DFT results

## BGO (Bi$_{4}$Ge$_{3}$O$_{12}$)
BEEF-vdW results
K$_{0}$: 45 GPa

## chalcopyrite ZnSnP2 in I-42d
revPBE+D3 results
highest phonon frequency as q → 0 including the nonanalytic term: 366 1/cm

## full-Heusler Co$_{2}$GeMn
PBE+D3 results
formation energy: -0.29 eV atom⁻¹
experiment: formation enthalpy = -126.4 kJ/mol, or -0.3275 eV/atom (powder, 298 K, high-temperature direct synthesis calorimetry)

## MnPt in P4/mmm
HSE06 results
atomic volume: 15.1 Å³/atom
experiment: volume = 13.79 Å³/atom (diffraction)

## Pt in Fm-3m
PBE+D3 results
magnetization M: 0.00 μ_B/atom

## CaIrO$_{3}$ in Cmcm
r²SCAN0 results
computed minimum direct band gap: 2.64 eV

## B1 CeN
BEEF-vdW results
magnetization M: 0.37 μ_B/atom

## NbIr in P4/mmm
OFR2 results
cell parameter a: 2.852 Å
c: 3.856 Å
experiment: a = 2.848, c = 3.863 Å (diffraction)

## antifluorite K$_{2}$S
revPBE results
cell parameter a: 7.594 Å
experiment: a = 7.406 Å (cubic)

## D-type Er$_{2}$S$_{3}$
r²SCAN+rVV10 results
atomic volume: 22.8 Å³/atom
experiment: volume = 22.95 Å³/atom (diffraction)

## CsBi4Te6 in C2/m
vdW-DF2 results
cell parameter a: 54.737 Å
lattice parameter b: 4.619 Å
c: 15.062 Å
interaxial angle β: 100.72 °
experiment: a = 51.92, b = 4.402, c = 14.512 Å (single crystal, 293 K, single-crystal X-ray diffraction, on the paper's own axes)

## F$_{4}$Sn in I4/mmm
vdW-DF-cx results
formation energy: -2.42 eV atom⁻¹
experiment: formation enthalpy = -1171 kJ/mol

## Cs$_{2}$I$_{6}$Sn in Fm$\bar{3}$m
PBEsol results
computed band gap: 0.00 eV

## Th3P4-type La$_{3}$Se$_{4}$
r²SCAN+D4 results
cell parameter a: 9.071 Å
experiment: a = 9.048 Å (diffraction)

## jadarite LiNaHSiB₃O₈
revPBE results
atomic volume: 10.7 Å³/atom
experiment: volume = 9.90 Å³/atom (298 K, diffraction)

## BaF$_{4}$Mn in Cmc2$_{1}$
HSE06 results
remark: in its own antiferromagnetic order
magnetization M: 0.00 μ_B/atom

## orthorhombic LaScO3 in Pnma, on the r2SCAN structure
r²SCAN with independent particles and HSE06's gap, where absorption reaches 1 per μm results
computed optical energy gap: 6.03 eV
experiment: band gap = 6.0 eV (onset of optical conductivity)

## Na2O in Fm-3m
B3LYP results
atomic volume: 14.1 Å³/atom
experiment: volume = 14.25 Å³/atom (diffraction)

## tetragonal CsAuBr3 perovskite in I4/mmm
r2SCAN results
atomic volume: 34.9 Å³/atom

## AsGa
r²SCAN0 results
optical dielectric constant: 9.94
experiment: electronic permittivity = 10.9 (used at 9-11 um)

## K$_{2}$O$_{5}$Si$_{2}$ in Cc
PBE results
atomic volume: 16.1 Å³/atom
experiment: volume = 15.15 Å³/atom (150 K, diffraction)

## AlCaN$_{3}$Si in Cc
revPBE results
atomic volume: 12.1 Å³/atom

## cubic Na$_{2}$S
r²SCAN+rVV10 results
atomization energy per atom: 3.05 eV atom⁻¹
experiment: cohesive energy = 204.7 kcal/mol (experimental atomization energy per formula unit)

## Au$_{3}$Hf in Pmmn
MS2 results
formation energy: -0.52 eV atom⁻¹

## A15 AuNb$_{3}$
vdW-DF2 results
atomic volume: 19.2 Å³/atom
experiment: volume = 17.56 Å³/atom (diffraction)

## cyanospinel C$_{4}$K$_{2}$N$_{4}$Zn
PBE0 results
formation energy: -0.15 eV atom⁻¹
experiment: formation enthalpy = -100 kJ/mol (298 K)

## K$_{2}$O$_{3}$Si in P2$_{1}$/c
SCAN results
formation energy: -2.56 eV atom⁻¹
experiment: K2O3Si (phase not stated): formation enthalpy = -372.5 kcal/mol, or -2.692 eV/atom (298 K)

## ferrite (Fe)
HSE06 results
magnetization M: 2.87 μ_B/atom
experiment: saturation moment per atom = 2.22 μB (magnetization)

## Nb$_{5}$Si$_{3}$ in I4/mcm
r²SCAN0 results
formation energy: -0.89 eV atom⁻¹
experiment: formation enthalpy = -485.3 kJ/mol, or -0.6287 eV/atom (298 K)

## B$_{20}$Eu$_{9}$MgO$_{41}$S$_{2}$ in P6$_{3}$/m
revPBE+D3 results
formation energy: -2.61 eV atom⁻¹

## ilmenite NaBiO3 in R-3
PBE results
atomic volume: 15.1 Å³/atom
experiment: volume = 14.30 Å³/atom (diffraction)

## STl$_{2}$ in R3, at the r2SCAN+rVV10 geometry
LC-ωPBE results
computed minimum direct band gap: 5.21 eV
experiment: band gap = 1.12 eV (anti-CdI2-type superstructure, optical absorption)